Simulation summary

Task: estimate the SevenNet-l3i5 (machine-learned potential) result for CdIn$_2$GeSbAs$_3$ [Cm] (-1.5% uniaxial deformation along [010]).
Answer: volume 29 Å³/atom

Q: What does BLYP give for Mg$_6$RhAg [I4/mmm]?
A: The volume is 20 Å³/atom.

Measurements on unstrained LaInO3 (Pnma) find a volume of 13.97 Å³/atom (295 K, diffraction).
Task: estimate the DFT-HSE06 result for LaInO$_3$ [P6$_3$/mmc] (-2% uniaxial deformation along [11$\bar{2}$0]).
Answer: volume 16 Å³/atom

Task: estimate the DFT-PBEsol result for MgCdAg2Sc2Te6 [P1].
Answer: volume 33 Å³/atom

Task: estimate the DFT (LDA) result for Ta3NbSe8 [R-3m].
Answer: volume 21 Å³/atom

In the lab, unstrained CoSn2 (I4/mcm) shows a volume of 18.42 Å³/atom (diffraction).
Q: What does DFT-PBEsol give for CoSn$_2$ [I4/mcm] (-1.5% uniaxial deformation along [110])?
A: The volume is 18 Å³/atom.

Measurements on ZnTe (F-43m) find a volume of 28.08 Å³/atom (diffraction).
Task: estimate the TM result for NaCl-type ZnTe.
Answer: volume 22 Å³/atom

Task: estimate the optB88-vdW result for PbSnS$_2$ [P4/mmm].
Answer: volume 26 Å³/atom

Measurements on WN (P-6m2) find a volume of 10.23 Å³/atom (diffraction).
Task: estimate the SG4 result for WN [P63mc].
Answer: volume 10 Å³/atom

Task: estimate the DFT-PBEsol result for Pt$_3$Pd$_3$Ge$_2$Si [P$\bar{6}$].
Answer: volume 15 Å³/atom

Task: estimate the DFT-r2SCAN result for YScCu2Te4 [P2/m].
Answer: volume 27 Å³/atom

Measurements on unstrained Mg2Si (Fm-3m) find a volume of 21.22 Å³/atom (diffraction).
Task: estimate the vdW-DF-C09 result for Mg$_2$Si [Fm$\bar{3}$m] (+2% uniaxial deformation along [111]).
Answer: volume 22 Å³/atom

Task: estimate the PBEsol+D3 result for Li$_2$CdGeSe$_2$Te$_2$ [Fmm2] (under biaxial strain of +2% in the (010) plane).
Answer: volume 27 Å³/atom

Q: What does DFT-r2SCAN give for MgSiSb2 [Pna21]?
A: The volume is 30 Å³/atom.

Q: What does DFT-HSE06 give for Cu$_2$ZnPbSe$_4$ [I$\bar{4}$]?
A: The volume is 24 Å³/atom.

When NbC (Fm-3m) is measured, the volume is 11.16 Å³/atom (diffraction).
Q: What does PET-OMAD-S (machine-learned potential) give for rock-salt NbC?
A: The volume is 11 Å³/atom.